DFT results

## rhombohedral ordered Ga0.5Al1.5O3 (#146), uniaxial strain ∥ [0001]: -1%
PBE results
V/N: 9.0 Å3/atom

## beta-tridymite silica
PBEsol results
calculated smallest direct gap: 6.286 eV
observed: SiO2 (P42/mnm): optical gap = 8.75 eV (single crystal, 290 K, optical absorption threshold)

## rhombohedral NbS2 (niobium disulfide) (#160), pressure: 8 GPa
rVV10 results
density of states within about 0.2 eV of the Fermi energy: 0.804 states/eV per atom
mean Fermi speed: 2.766 10⁵ m/s

## monoclinic AlCl3 (aluminum chloride) (#12), uniaxial strain ∥ [010]: -0.5%
PBE+D3(BJ) results
longest center-to-vertex distance in the Cl coordination polyhedron: 2.331 angstrom
mean ε_trans: 0.095 %

## BaSrMn2O5 (Pmc21), spins ferromagnetic
TPSS results
maximum local spin moment: 3.536 μB

## orthorhombic K3TaNb2O9 (#65), uniaxial strain ∥ [010]: -1%
PET-OMat-S+D3(BJ) (machine-learned potential) results
V/N: 13.0 Å3/atom

## Ba2ZrSnO6 (P4/mmm), +1% biaxial strain in the (001) plane
WC results
average electron effective mass: 0.31 m_e

## cubic MgO (magnesium oxide) (#225)
PBE results
average electron effective mass: 0.35 m_e

## tetragonal CuO (cupric oxide) (#131), +2.4% strain along the [001] axis, no transverse cell relaxation
PBE results
remark: without LO-TO splitting
highest phonon wavenumber at q = 0 (without LO–TO splitting): 481 cm^-1
observed: unstrained CuO (monoclinic (tenorite), C2/c): highest zone-centre phonon = 625 cm⁻¹ (powder, 300 K, Raman spectroscopy)

## α-Zn3P2 (P42/nmc), +2% biaxial strain in the (001) plane
PET-OMat-S+D3(BJ) (machine-learned potential) results
V/N: 18.3 Å3/atom
observed: unstrained Zn3P2 (P42/nmc): volume = 18.59 Å³/atom (diffraction)

## tetragonal Ga2BC2 (#139)
RPBE results
density of states within about 0.2 eV of the Fermi energy: 0.152 states/eV per atom

## Se (Pbam)
PBE+D3(BJ) results
D_calc: 5.919 g cm⁻³
nearest-neighbor distance averaged over all atoms: 2.578 angstrom
unit-cell parameter a: 4.010 angstrom
cell length b: 7.936 angstrom
c lattice constant: 2.784 angstrom
shortest Se–X distance (X any atom): 2.578 angstrom
observed: Se (grey, P3121): density = 4.8 g/cm³ (298 K)

## cubic ordered W0.5Mo0.5O3 (#225), +1.2% equibiaxial strain in (001)
HSE06@PBE results
remark: doubtful: the smearing may have much effect on the result
calculated smallest direct gap: 1.532 eV

## cubic ZrZn (#221)
r²SCAN results
V/N: 18.3 Å3/atom
observed: volume = 18.56 Å³/atom (diffraction)

## tetragonal Ba2BiNbO6 (#123)
MACE-MPA-0 (machine-learned potential) results
remark: without LO-TO splitting
highest phonon wavenumber at q = 0 (without LO–TO splitting): 672 cm^-1

## orthorhombic ordered InP0.4As0.6 (#44), -1% equibiaxial strain in (010)
r²SCAN results
E_strain: 2.056 meV per atom
average in-plane stress (tensile positive): -1.220 GPa